{"formula": "Al2Ti (001)", "sg": "Cmcm", "case": "9.4 Å thick film", "xc": "PBEsol", "specific surface energy [J m-2]": 1.86}
{"formula": "Ag (elemental silver)", "sg": "Fm-3m", "case": "neutral single vacancy (V(Ag)), 27-atom supercell, referenced to the pure elements", "xc": "PET-OMAD-S (machine-learned potential)", "energy of formation [eV]": 1.00, "observed": "Ag (Fm-3m): vacancy formation energy 1.1 eV (monovacancy)"}
{"formula": "α-titanium(III) chloride", "sg": "R-3", "case": "two-dimensional structure, 1 monolayer", "xc": "optB88-vdW", "net spin moment [μB/atom]": 0.25}
{"formula": "B2 FeCo (110)", "sg": "Pm-3m", "case": "9.9 Å thick film", "xc": "LDA", "vacuum work function [eV]": 5.21}
{"formula": "Pd (palladium)", "sg": "Fm-3m", "xc": "WC", "density of electronic states g(E) within roughly 0.2 eV on either side of the Fermi level [states/eV per atom]": 2.132, "mean Fermi velocity ⟨vF⟩ [10⁵ m/s]": 2.972}
{"formula": "Na2O", "sg": "Fm-3m", "case": "(111) surface, 9.6 Å film", "xc": "LDA", "remark": "doubtful: it includes the strain energy of another functional's geometry", "specific surface energy [J m-2]": 0.48}
{"formula": "BiSeI (bismuth selenide iodide)", "sg": "Pnma", "xc": "PBEsol", "remark": "doubtful", "directionally averaged hole effective mass (harmonic mean) [m_0]": 0.842}
{"formula": "AlGa3N3P", "sg": "P3m1", "case": "neutral N vacancy (V(N)) (site 3 of 3), 32-atom supercell, referenced to the pure elements", "xc": "LDA", "remark": "doubtful: it includes the strain energy of another functional's geometry", "energy of formation [eV]": 3.66}
{"formula": "SiGe3As4O2", "sg": "P1", "xc": "MACE-MPA-0 (machine-learned potential)", "isotropic shear modulus μ (Hill approximation) [GPa]": 21.54, "aggregate Young's modulus Y (VRH) [GPa]": 51.57, "ω_max(Γ) of the simulation cell [cm^-1]": 696.2, "Si2As2O–Ge2As2O mixing energy (Cmc21 endmembers as reference) [meV atom⁻¹]": 2.553, "Hill-averaged Poisson ratio": 0.197, "vL (polycrystal) [km/s]": 3.628}
{"formula": "TaTe2 (tantalum(IV) telluride)", "sg": "R-3m", "xc": "r2SCAN+rVV10", "theoretical electronic band gap [eV]": 0.00, "observed": "TaTe2 (C2/m): band gap 0 eV (metallic, no gap)"}
{"formula": "BaAl4", "sg": "I4/mmm", "case": "(100) surface, 11.4 Å film", "xc": "PBE", "avg. NN distance rNN [Å]": 2.860, "height difference between the highest and lowest nuclei in the film [Å]": 9.366, "smallest interatomic separation [Å]": 2.670}
{"formula": "Mo2S3Se", "sg": "Pm", "case": "two-dimensional structure, 1 monolayer", "xc": "LDA", "theoretical electronic band gap [eV]": 1.71, "observed": "Mo2S3Se (alloy, P63/mmc): optical gap 1.79 eV (1 layer, photoluminescence)"}